crystal & space group & system & lab value & method & result \\
\hline
YTaN2O & Ima2 & - & - & PBEsol & ρ 8.519 g/cm³; nearest-neighbor distance averaged over all atoms 2.072 angstrom; lattice parameter a 7.770 angstrom; b lattice parameter 5.586 angstrom; lattice parameter c 5.638 angstrom; shortest interatomic distance involving Ta 2.005 angstrom \\
Zr2PdAu3Al2 & P3m1 & - & - & r2SCAN & ρ 10.70 g/cm³; nearest-neighbor distance averaged over all atoms 2.691 angstrom; lattice parameter a 4.405 angstrom; lattice parameter c 8.620 angstrom; average of the 11 shortest interatomic distances from the Au site 2.852 angstrom \\
BeHg2Zn2Se5 & R3m & - & - & r2SCAN & ρ 6.435 g/cm³; nearest-neighbor distance averaged over all atoms 2.443 angstrom; lattice parameter a 4.055 angstrom; lattice parameter c 50.88 angstrom; average of the 4 shortest interatomic distances from the Be site 2.368 angstrom \\
AsTlF6 & R-3 & - & a = 7.55 Å (powder XRD) & PBEsol & ρ 4.984 g/cm³; nearest-neighbor distance averaged over all atoms 2.037 angstrom; lattice parameter a 5.571 angstrom; lattice parameter c 14.62 angstrom; average of the 6 shortest interatomic distances from the As site 2.014 angstrom \\
Ag2CoAl3 & P3m1 & - & - & PBEsol & ρ 6.558 g/cm³; nearest-neighbor distance averaged over all atoms 2.629 angstrom; lattice parameter a 2.847 angstrom; lattice parameter c 12.83 angstrom; average of the 12 shortest interatomic distances from the Co site 2.694 angstrom \\
BaAg2Ga3 & P6/mmm & - & - & r2SCAN & ρ 7.266 g/cm³; nearest-neighbor distance averaged over all atoms 2.878 angstrom; lattice parameter a 5.753 angstrom; lattice parameter c 4.483 angstrom; average of the 18 shortest interatomic distances from the Ba site 3.538 angstrom \\
Co4PdAl5 & P4/mmm & - & - & PBEsol & ρ 6.694 g/cm³; nearest-neighbor distance averaged over all atoms 2.470 angstrom; lattice parameter a 2.809 angstrom; lattice parameter c 15.00 angstrom; d_avg (Co site to first-shell neighbours) 2.552 angstrom \\
CuMn2InTe4 & I-42m & - & - & HSE06 & ρ 5.267 g/cm³; nearest-neighbor distance averaged over all atoms 2.680 angstrom; lattice parameter a 6.303 angstrom; lattice parameter c 12.68 angstrom; average of the 4 shortest interatomic distances from the Te site 2.736 angstrom \\
Zr12Al5TlN6 & P-62m & - & - & r2SCAN & ρ 6.323 g/cm³; nearest-neighbor distance averaged over all atoms 2.446 angstrom; lattice parameter a 5.634 angstrom; lattice parameter c 14.50 angstrom; average of the 12 shortest interatomic distances from the Tl site 3.151 angstrom \\
CoCu15 & P-6m2 & - & - & r2SCAN & ρ 9.160 g/cm³; nearest-neighbor distance averaged over all atoms 2.526 angstrom; lattice parameter a 5.057 angstrom; lattice parameter c 8.285 angstrom; average of the 12 shortest interatomic distances from the Co site 2.533 angstrom \\
BaBiO3 & Pm-3m & - & BaBiO3 (orthorhombic): density 7.88 g/cm³ & PBEsol & ρ 7.917 g/cm³; nearest-neighbor distance averaged over all atoms 2.359 angstrom; lattice parameter a 4.357 angstrom; shortest interatomic distance involving Bi 2.178 angstrom \\
Pd2CuSn & P4/mmm & - & Pd2CuSn (cabriite, Pmmm): density 11.1 g/cm³ (directly measured, natural mineral) & r2SCAN & ρ 10.64 g/cm³; nearest-neighbor distance averaged over all atoms 2.717 angstrom; lattice parameter a 3.971 angstrom; lattice parameter c 7.816 angstrom; average of the 12 shortest interatomic distances from the Cu site 2.755 angstrom \\
rock-salt HgS & Fm-3m & - & HgS (cinnabar, P3121): density 8.12 g/cm³ (293 K) & PBEsol & ρ 9.540 g/cm³; nearest-neighbor distance averaged over all atoms 2.726 angstrom; lattice parameter a 5.451 angstrom; average of the 6 shortest interatomic distances from the S site 2.726 angstrom \\
Hg6STe5 & P3m1 & - & - & r2SCAN & ρ 7.622 g/cm³; nearest-neighbor distance averaged over all atoms 2.779 angstrom; lattice parameter a 4.576 angstrom; lattice parameter c 22.51 angstrom; average of the 4 shortest interatomic distances from the Hg site 2.809 angstrom \\
Ba2MnTeO6 & P4/mmm & P4/mmm order with 67% unlike pairs & - & r2SCAN & ρ 6.580 g/cm³; nearest-neighbor distance averaged over all atoms 2.169 angstrom \\
Mg6SiGe3 & Imma & - & - & r2SCAN & ρ 3.338 g/cm³; nearest-neighbor distance averaged over all atoms 2.648 angstrom; lattice parameter a 8.073 angstrom; b lattice parameter 9.840 angstrom; lattice parameter c 9.813 angstrom \\